Computed values

## chalcopyrite AgGaS2 (I-42d)
LDA results
remark: without LO-TO splitting
highest Γ-point phonon frequency: 364 cm⁻¹
measured: highest zone-centre phonon 368 cm⁻¹ (a transverse E mode)

## NbCuNi6 (Cmmm)
SevenNet-l3i5 (machine-learned potential) results
average volume per atom: 11.7 Å3/atom

## SrAuIn2Ge (I4mm)
r²SCAN+SOC results
average volume per atom: 24.5 Å3/atom

## LuPd$_{2}$Ag (C2/m)
HSE06 results
calculated electronic band gap: 0.00 eV